Calculated properties

Within mBJ, YbBiO4 (ytterbium bismuth oxide) (I4_1/amd) (at the lattice parameters of YbVO4) is found to have a me* of 0.35 m0.
Within PBEsol, B2SbAs (Cm) (+3% uniaxial strain along [100], other dimensions held) is found to have a me* of 0.29 m0.
SnLa4SbTe2 (P2/m) was studied in MACE-MPA-0 (machine-learned potential), where its bulk modulus equals 47 GPa.
Within HSE06+BSE, PbS (Cmcm) (at 2 GPa) is found to have a median optical transition energy E_med of 3.199 eV.
BeCu2SiS4 (I-4) was studied in r2SCAN+D3(BJ), where its mean atomic volume equals 16 Å³/atom.
Within PBEsol, intermetallic PuIn3 (P4/mmm) (+0.8% biaxial strain parallel to (001)) (remark: not the ground state) is found to have a mean atomic volume of 24 Å³/atom.
Within PBEsol, Bi-IV (under uniaxial strain of +3% in the [001] direction) is found to have a uniaxial tensile stress (negative in compression) of 1.538 GPa.
Within r2SCAN+rVV10+SOC, intermetallic Zr3Nb3Ir2 (Pmm2) (+3.38% [100]/[001] shear strain) is found to have an electronic DOS in a window of about ±0.2 eV centered on the Fermi energy of 0.790 states/eV per atom.
SrAu2O2 (strontium gold oxide) (I4_1/amd) was studied in vdW-DF3-opt1, where its calculated bandgap energy equals 1.6 eV.
NbHfSrNaO6 (F-43m) was studied in HSE06, where its calculated minimum direct energy gap equals 4.008 eV.
LuAl2CNO (R-3m) was studied in r²SCAN, where its me* equals 0.36 m0.
MgCaSrPAs (Cmc2_1) (under biaxial strain of +3.6% in the (100) plane, other dimensions fixed) was studied in mBEEF, where its calculated minimum direct energy gap equals 1.978 eV.
Within r²SCAN, Pb3ZrTi2O9 (Pm) (remark: doubtful) is found to have a direction-averaged hole mass mh (harmonic mean) of 0.557 m0.
Within HSE06, Pb3Te2Br2 (C2/m) (+0.75% biaxial strain parallel to (001)) is found to have an onset of the high-absorption region (α ≥ 10/μm) of 2.191 eV, a 589 nm reflectivity of 37.24 %, an optical constant n at 589 nm of 4.111, an extinction coefficient k at 589 nm of 0.278, an optical constant n at 193 nm of 0.859 and an extinction coefficient k at 193 nm of 1.315.
Within PBEsol+DMFT, intermetallic Mn3Cu (Pmmn) (at the lattice parameters of Ni3Cu) is found to have a maximum dynamically screened moment of a d shell in the paramagnetic state of 1.060 μB, a maximum instantaneous local moment of a d shell of 2.322 μB and a quasi-particle mass in units of the bare band mass of 2.170.
ordered Sr0.25Ca0.75S (Cmmm) was studied in HSE06, where its calculated bandgap energy equals 3.4 eV.
Within PBEsol, Bi2HoO4Cl (P4/mmm) is found to have a formation energy per atom of -2.0 eV atom⁻¹.
intermetallic Zr7Mo (I4/mmm) was studied in vdW-DF-C09, where its electronic DOS in a window of about ±0.2 eV centered on the Fermi energy equals 1.592 states/eV per atom.
Within r²SCAN, MgCdZn2O4 (magnesium cadmium zinc oxide) (R3m) (under uniaxial strain of +2% in the [0001] direction) is found to have a lattice parameter a of 3.271 Å, a unit-cell parameter c of 33.59 Å, a volumetric mass density of 5.305 g/cm³, a ⟨dNN⟩ of 1.996 Å, a minimum first-shell distance around Mg of 1.975 Å and a longest Mg–X distance (X = first-shell neighbor) of 1.992 Å.
Within SCAN+rVV10, ScIrCoGe (F-43m) (at 5 GPa) is found to have a total magnetic moment per atom of 0.3 μB per atom.
Within PET-OMAD-S (machine-learned potential), ordered Co3Si0.5Ge1.5 (Cm) (under uniaxial strain of -2.4% in the [001] direction) is found to have a total energy per atom referenced to zero strain of 5.474 meV per atom and a uniaxial tensile stress (negative in compression) of -6.099 GPa.
Within PBEsol+SOC, Mn2RuAuSb2 (P-4m2) (+3% uniaxial strain along [110]) is found to have a total magnetic moment per atom of 1.2 μB per atom.
CaSbNO2 (I4/mcm) was studied in PET-OMat-S (machine-learned potential), where its mean atomic volume equals 13 Å³/atom.
Within PBEsol, Zr8Co3Cu (C222) is found to have an electronic DOS in a window of about ±0.4 eV centered on the Fermi energy of 1.208 states/eV per atom.
HgCu2SiSSe3 (Cm) was studied in PET-MAD-S 1.6 (machine-learned potential) (remark: without LO-TO splitting), where its maximum zone-center phonon frequency (no LO-TO splitting) equals 448 cm-1.
tetragonal TiCaO3 perovskite (-4.5% biaxial strain parallel to (001)) was studied in rigid-ion Morse (force field), where its total energy per atom referenced to zero strain equals 45.86 meV per atom and its avg. in-plane stress (+ = tension) equals -15.62 GPa.
Within HSE06, BSb (P4_2/mnm) is found to have a me* of 0.34 m0.
Within HSE06, intermetallic Au2Mn (I4/mmm) (remark: doubtful: it includes the strain energy of another functional's geometry) is found to have a formation energy per atom of -0.3 eV atom⁻¹.
ZrPdGe (zirconium palladium germanide) (P-6m2) was studied in PET-OMAD-S (machine-learned potential), where its frequency of the lowest Γ-point optical mode (negative values denote imaginary frequencies) equals 82.84 cm-1.
Within LDA, ordered MoSe1.5Te0.5 (R3m) is found to have a calculated minimum direct energy gap of 0.883 eV. As measured, MoSe1.5Te0.5 (alloy, P63/mmc) has an optical gap of 1.42 eV (1 layer, photoluminescence peak).
Within r2SCAN+D3(BJ), Al5InSbAs5 (P3m1) is found to have a direction-averaged hole mass mh (harmonic mean) of 0.285 m0.
Within r2SCAN+D3(BJ), MgTiN2 (magnesium titanium nitride) (R-3m) is found to have a calculated bandgap energy of 0.6 eV.